Calculations on simple cubic bismuth (Pm-3m) with r2SCAN yield an average DOS within approximately ±0.2 eV of the Fermi level of 0.537 states/eV per atom.

Calculations on Hg2Zn2S3Se (P3m1) with PBEsol yield a lowest zone-centre optic mode frequency (negative when imaginary) of 15.69 cm⁻¹.

With EAM (force field), we obtain for CoCuAl (P3m1) (remark: doubtful: it relaxed to a cell whose proportions differ from the given one's by over 8%) a volume per atom of 13.1 Å³/atom.

Calculations on Ti2MoCN2 (Imm2) with PBEsol yield an average DOS within approximately ±0.2 eV of the Fermi level of 0.409 states/eV per atom.

Calculations on YBiAl2O6 (I-42m) with r2SCAN yield a calculated bandgap of 3.23 eV.

With PBEsol, we obtain for Fe5Co2Pd2Ni (Amm2) (under uniaxial strain of +2% in the [100] direction, other dimensions fixed) a calculated bandgap of 0.00 eV.

Calculations on InGa2AlO6 (Cm) (-2% uniaxial strain parallel to [100]) with SevenNet-l3i5 (machine-learned potential) yield a volume per atom of 11.4 Å³/atom.

Calculations on TiTaC2 (P4/mmm) with optB86b-vdW yield an enthalpy of formation of -0.89 eV atom⁻¹.

With r²SCAN+rVV10, we obtain for InBNSb (P3m1) (remark: doubtful: it includes the strain energy of another functional's geometry) an enthalpy of formation of 0.05 eV atom⁻¹.

With PBE, we obtain for Ge3SiO8 (Immm) (-1.2% uniaxial strain parallel to [100]) a volume per atom of 9.3 Å³/atom.

Calculations on HgCl2 (I-42d) with PBE (remark: doubtful: it relaxed to a cell whose proportions differ from the given one's by over 8%) yield an elastic modulus C44 of 2.83 GPa, a Poisson's ratio (Voigt–Reuss–Hill average) of 0.309, a longitudinal acoustic velocity (polycrystalline average) of 1.052 km/s, a shear sound speed (polycrystalline) of 0.552 km/s and an elastic Debye temperature θ_D of 56.09 K.

Calculations on Pb2GeSiO8 (C2/m) with mBJ yield an effective mass of electrons of 0.16 m₀.

Calculations on Hg6Si2O7 (C2/m) (-1% uniaxial strain along [010]) with PBEsol yield a hole effective mass (harmonic mean over directions) of 0.747 m₀.

When CoBr2 (hexagonal, P-3m1) is measured, the density is 4.91 g/cm³ (298 K). Calculations on cobalt(II) bromide (CoBr2) (C2/m) with rev-vdW-DF2 yield a density of 5.173 g/cc, an average nearest-neighbour interatomic distance of 2.544 Å, a cell parameter a of 6.421 Å, a unit-cell edge length b of 3.691 Å, a cell length c of 5.926 Å and a lattice angle β of the conventional cell of 90.27 °.

Calculations on In3Al2As5 (Cm) with LDA yield a calculated lowest direct bandgap of 0.267 eV.

Experiment gives MgLa2TiO6 (P21/c) a = 5.564 Å (powder XRD, on the paper's own axes). Calculations on MgLa2TiO6 (P21/c) with PBE yield a cell parameter a of 5.578 Å, a unit-cell edge length b of 5.649 Å, a cell length c of 9.674 Å, a density of 5.939 g/cc, an average nearest-neighbour interatomic distance of 2.073 Å and a lattice angle β of the conventional cell of 125.1 °.

Calculations on CuCoPtNi (Pmmm) (+1.5% (100) biaxial strain) with LDA yield a cell parameter a of 3.496 Å, a unit-cell edge length b of 3.646 Å, a cell length c of 3.669 Å, a density of 13.36 g/cc, an average nearest-neighbour interatomic distance of 2.526 Å and a shortest Ni nearest-neighbour distance of 2.526 Å.

Calculations on KBiV2O6 (P4mm) with r2SCAN yield a magnetic moment per atom of 0.00 μB/atom.

Experimentally, Mg0.5Zn0.5O (alloy) has a band gap of 4.5 eV (film). Calculations on MgZnO2 (R3m) (-1.5% (10-10) biaxial strain) with PBEsol yield a calculated bandgap of 1.59 eV.

Calculations on HfSSe (P3m1) with PBE+D3(BJ) yield a calculated bandgap of 0.23 eV.

With PW91, we obtain for Zr2CN (R-3m) an average DOS within approximately ±0.4 eV of the Fermi level of 0.250 states/eV per atom.

Calculations on ThCd2 (P6/mmm) with LDA yield a volume per atom of 23.6 Å³/atom.

Experimentally, Cu (Fm-3m) has a shear modulus of 48.3 GPa (293 K, 99.9% purity), a Young's modulus of 120 GPa (hard drawn), a C11 of 168 GPa (fcc, single crystal) and a C12 of 121 GPa (single crystal, 300 K). Calculations on copper (Cu) with PBE yield an average DOS within approximately ±0.2 eV of the Fermi level of 0.304 states/eV per atom, an average band velocity magnitude at E_F of 10.91 10⁵ m/s, a Voigt–Reuss–Hill shear modulus of 50.25 GPa, a Young's modulus E in the Hill approximation of 134.4 GPa, an elastic modulus C11 of 173.0 GPa and an elastic modulus C12 of 120.8 GPa.

Experiment gives NaBiS2 (alloy, Fm-3m) a band gap of 1.4 eV (nanostructure, optical absorption). Calculations on sodium bismuth sulfide (NaBiS2) (R-3m) with LDA (VWN) yield a calculated bandgap of 1.29 eV.